formula & space group & case & theory & result & measured \\
\hline
cubic HfNi$_4$Cd & F$\bar{4}$3m, cubic & - & DFT-r2SCAN & E$_{form}$ -0.33 eV/atom & - \\
triclinic C$_9$H$_7$As$_3$ & P$\bar{1}$, triclinic & at p = 1 GPa & HSE06+D3(BJ) & theoretical direct gap E$_g$,dir 1.182 eV & - \\
monoclinic AuInGeSe$_2$S$_2$ & C2, monoclinic & -0.8% [100] uniaxial strain & GLLB-SC & effective mass of electrons 0.16 m₀ & - \\
NpBr3 & P63/m & - & SevenNet-0+D3(BJ) (machine-learned potential) & V/N 29.1 A^3/atom & volume = 29.73 Å³/atom (diffraction) \\